First-principles data

Calculations on monoclinic CsAuBr2Cl (Cm, #8) (at 1 GPa) with HSE06@PBE (remark: doubtful: the step to a band edge, which was taken from another method's bands, may not hold here) yield a theoretical min. direct gap of 0.420 eV.
Calculations on rhombohedral Ge3Si3N8 (R-3m, #166) (+2.4% uniaxial strain along [0001]) with PBEsol yield a theoretical min. direct gap of 2.344 eV.
With HSE06@PBE, we obtain for rhombohedral MgZnO2 (R-3m, #166) a theoretical min. direct gap of 4.844 eV. In the lab, MgZnO2 (alloy, P63mc) shows a band gap of 4.5 eV (film).
With HSE03, we obtain for tetragonal Sr2TiZrO6 (P4/mmm, #123) a theoretical min. direct gap of 3.676 eV.